ordered Ge$_{0.7}$Si$_{0.3}$ (space group No. 160) was studied in GFN1-xTB (tight binding), where its theoretical min. direct gap equals 0.612 eV.
Zr$_{3}$Si$_{3}$N$_{8}$ (space group No. 146) was studied in DFT-PBE, where its theoretical min. direct gap equals 2.446 eV.
Within PBE0@PBE, β-Ge$_{3}$N$_{4}$ is found to have a theoretical min. direct gap of 4.369 eV.
A sheet of WZrS4 was studied in GFN1-xTB (tight binding), where its theoretical min. direct gap equals 0.340 eV.
Within PBEsol0, Ba$_{2}$ScNbO$_{6}$ (space group No. 12) (in the unit cell of Ba$_{2}$NdNbO$_{6}$) is found to have a theoretical min. direct gap of 4.685 eV.
ordered Zn$_{0.25}$Cd$_{0.75}$O (space group No. 215) was studied in DFT-HSE06, where its theoretical min. direct gap equals 1.214 eV. Experiment gives Zn0.25Cd0.75O (alloy, Fm-3m) an optical gap of 2.8 eV.
Within HSE06@PBE, marcasite-type RuTe$_{2}$ (space group No. 58) (under uniaxial strain of +1.2% in the [100] direction) is found to have a theoretical min. direct gap of 1.650 eV.
Within DFT-r2SCAN, SrPbZr$_{2}$O$_{6}$ (space group No. 25) is found to have a theoretical min. direct gap of 3.920 eV.
4H-SiC (space group No. 186) (relaxed at 12 GPa from form 1 of P63mc) was studied in HSE06@PBE, where its theoretical min. direct gap equals 4.451 eV. Experimentally, SiC (cubic, F-43m) at ambient pressure has a smallest direct gap of 6.0 eV (300 K).
ordered Ga$_{0.5}$In$_{0.5}$N (space group No. 129) was studied in DFT-HSE06, where its theoretical min. direct gap equals 1.829 eV. Measurements on Ga0.5In0.5N (alloy, wurtzite, P63mc) find a band gap of 1.75 eV (film, 295 K, optical absorption).
Within r²SCAN+rVV10, CdSbSe$_{3}$ (space group No. 12) is found to have a theoretical min. direct gap of 1.034 eV.
In$_{2}$GaAlO$_{6}$ (space group No. 146) (ε$_{biax}$ = +2% in the (0001) plane) was studied in PW91, where its theoretical min. direct gap equals 2.135 eV.
BaSrZr$_{2}$O$_{6}$ (space group No. 225) was studied in HSE06@PBE, where its theoretical min. direct gap equals 5.159 eV.
Within DFT (LDA), BaCaHf$_{2}$O$_{6}$ (space group No. 123) is found to have a theoretical min. direct gap of 3.758 eV.
Within GW (G₀W₀@PBE), ordered Sn$_{0.25}$Si$_{0.75}$C (space group No. 215) (-3.6% [111] uniaxial strain, lateral dimensions fixed) is found to have a theoretical min. direct gap of 2.344 eV.
ordered InP$_{0.5}$Sb$_{0.5}$ (space group No. 115) (in the unit cell of In$_{2}$PAs) was studied in PBEsol+D3(BJ)-ATM (remark: doubtful: the gap is so narrow that the bands may be crossed or inverted), where its theoretical min. direct gap equals 0.083 eV.